Calculated properties

Cs3Rb3Cl3IBr2 (Cmm2) was studied in hybrid DFT (HSE06), where its theoretical largest spacing between adjacent energy levels near the Fermi level equals 5.415 eV and its theoretical energy gap between occupied and unoccupied states equals 5.415 eV.

Within DFT (LDA), the (100) surface of Nb2W2Mo (C2/m) (6.5 Å film) is found to have a density of states within about 0.2 eV of the Fermi energy of 1.038 states/eV per atom.

Within DFT (PBEsol), a neutral P monovacancy (VP) (next to 2 Al and 2 In) in indium aluminum phosphide InAl2P3 (Imm2, orthorhombic) (30-site supercell, all Δμ = 0 relative to the elemental phases) is found to have a defect formation energy of 3.05 eV.

Sn substituting for Bi in Laves phase CsBi2 (Fd-3m) (1 in 16) was studied in rev-vdW-DF2 (remark: doubtful), where its density of states within about 0.4 eV of the Fermi energy equals 0.369 states/eV per atom.

Within DFT (PBEsol), Sc3Al (P63/mmc) is found to have a volume per atom of 20.9 Å³ per atom.

the nickel aluminum bismuth antimonide Ni8Al4Bi3Sb (Cm, monoclinic) was studied in optB88-vdW, where its volume per atom equals 16.1 Å³ per atom.

Within DFT (PBEsol), a neutral Si vacancy (site 2 of 5) in CSi7 (Amm2) (32-atom cell) is found to have a density of states within about 0.4 eV of the Fermi energy of 0.196 states/eV per atom.

Within DFT (PBEsol), V substituting for Re in cubic ReO3 (Pm-3m) (1 in 8) is found to have a density of states within about 0.4 eV of the Fermi energy of 0.226 states/eV per atom.

Within HSE06@PBE, the (100) surface of SiO2 (Pna21) (10.3 Å film) is found to have a theoretical energy gap of 4.16 eV. In the lab, bulk SiO2 (phase not stated) shows a band gap of 9.0 eV (indirect).

The (010) facet of platinum palladium silicide PtPdSi2 (P2_1/m, monoclinic) (film 3.6 angstroms in thickness) was studied in DFT (PBEsol), where its mean distance to the closest neighbouring atom equals 2.409 Å, its slab thickness between the outermost nuclei equals 2.610 Å and its minimum nearest-neighbour distance equals 2.400 Å.

Within DFT (r2SCAN), a neutral interstitial F atom (F_i) in GeSi4C (P3m1, trigonal) (24-site supercell, all Δμ = 0 relative to the elemental phases) is found to have a defect formation energy of -2.97 eV.

A neutral Sn-on-Si antisite (next to 4 Si) in Si4GeSn3 (R3m) (32-atom cell) was studied in DFT (PBEsol), where its density of states within about 0.4 eV of the Fermi energy equals 0.145 states/eV per atom.

NaMnO2 (P2/c) was studied in vdW-DF-cx, where its largest local magnetic moment (spin contribution) equals 3.450 Bohr magnetons. Measurements on NaMnO2 (C2/m) find an ordered moment of 2.92 μB (for Mn, neutron powder diffraction).

Within DFT (PBE), GaSb3SeTe5 (Pm) is found to have a mean separation ⟨d⟩ between antimony and its 6 closest neighbors of 3.053 Å.

Within DFT (r2SCAN), the (100) facet of cobalt nickel silicide CoNi2Si6 (Immm, orthorhombic) (film 3.8 angstroms in thickness) is found to have a work function of 4.68 eV.

The (100) facet of tantalum molybdenum nitride TaMoN (P4/nmm, tetragonal) (film 6.2 angstroms in thickness) was studied in DFT (PBE), where its mean distance to the closest neighbouring atom equals 2.102 Å, its slab thickness between the outermost nuclei equals 4.648 Å and its minimum nearest-neighbour distance equals 2.009 Å.

Within DFT (PBE), In at the Sn position (InSn) (next to 3 Au and 3 Cu) in intermetallic Au3CuSn4 (P-3m1, trigonal) (1 out of 16) is found to have an a-axis lattice constant of 4.357 Å, a c-axis length of 10.99 Å, an average distance from the impurity site to the 6 nearest atoms of 2.846 Å and an atomic volume change ΔΩ/Ω_0 of -0.405 %.

intermetallic LiAg2 (P-3m1, trigonal) was studied in PBE+D3, where its density of states within about 0.2 eV of the Fermi energy equals 0.274 states/eV per atom and its Fermi-surface average of v_F equals 11.13 10⁵ m/s.

The (110) facet of intermetallic IrRhAl2 (P4/mmm, tetragonal) (film 6.3 angstroms in thickness) was studied in DFT (LDA) (remark: doubtful: it includes the strain energy of another functional's geometry), where its surface energy per unit area equals 2.30 J/m^2.

Within hybrid DFT (HSE06), the (010) facet of aluminum niobium oxide AlNbO4 (Cmmm, orthorhombic) (film 9.7 angstroms in thickness) is found to have a theoretical smallest valence-to-conduction band gap at the same k-point of 2.894 eV.

Within AM05, intermetallic TaNbGa6 (C2/m, monoclinic) is found to have a density of states within about 0.4 eV of the Fermi energy of 0.231 states/eV per atom.

Within DFT (PBE), the (001) facet of C49 ZrSi2 (film 3.7 angstroms in thickness) is found to have a density of states within about 0.2 eV of the Fermi energy of 0.562 states/eV per atom.

Within DFT (PBEsol), As at the Ge position (AsGe) (site 2 of 3) in Si2CGe (P3m1, trigonal) (1 out of 9) is found to have a density of states within about 0.4 eV of the Fermi energy of 0.213 states/eV per atom.

The (010) facet of zirconium sulfide ZrS2 (P2_1/c, monoclinic) (film 12.7 angstroms in thickness) was studied in DFT (PBEsol), where its theoretical energy gap equals 0.71 eV. Experiment gives bulk ZrS2 (C6, P-3m1) a band gap of 1.68 eV (indirect).

Lu substituting for Y in YB6 (Pm-3m) (1 in 8) was studied in DFT (r2SCAN), where its a-axis lattice constant equals 4.089 Å, its average distance from the impurity site to the 24 nearest atoms equals 3.007 Å and its atomic volume change ΔΩ/Ω_0 equals -0.072 %.

Within DFT (PBEsol), P substituting for C in Nb2SC MAX phase (P63/mmc) (1 in 8) is found to have a density of states within about 0.4 eV of the Fermi energy of 0.487 states/eV per atom.

Li4Ag4SO3 (Imm2) was studied in DFT (PBEsol) (remark: doubtful: it includes the strain energy of another functional's geometry), where its LiAgO–LiAgS mixing energy (I4/mmm endmembers as reference) equals 49.90 meV/atom.

Within PW91, the (11-20) facet of hexagonal diamond Si (P6_3/mmc, hexagonal) (hydrogen-terminated film, 5.7 Å thick) is found to have a theoretical smallest valence-to-conduction band gap at the same k-point of 2.524 eV. Experimentally, bulk Si (phase not stated) has a smallest direct gap of 3.4 eV (4 K).

Ga5P4Sb (Imm2, orthorhombic) was studied in GLLB-SC, where its hole eff. mass (directional harmonic avg.) equals 0.293 m_0.

GaAl2PAs2 (Imm2, orthorhombic) was studied in hybrid DFT (HSE06), where its theoretical smallest valence-to-conduction band gap at the same k-point equals 2.408 eV.

Within PET-OMat-S (machine-learned potential), CSi3 (R3m) is found to have a volume per atom of 14.9 Å³ per atom.

the yttrium scandium aluminum nitride YScAl2N4 (Pmm2, orthorhombic) was studied in DFT (PBEsol), where its electron effective mass equals 0.34 m_0.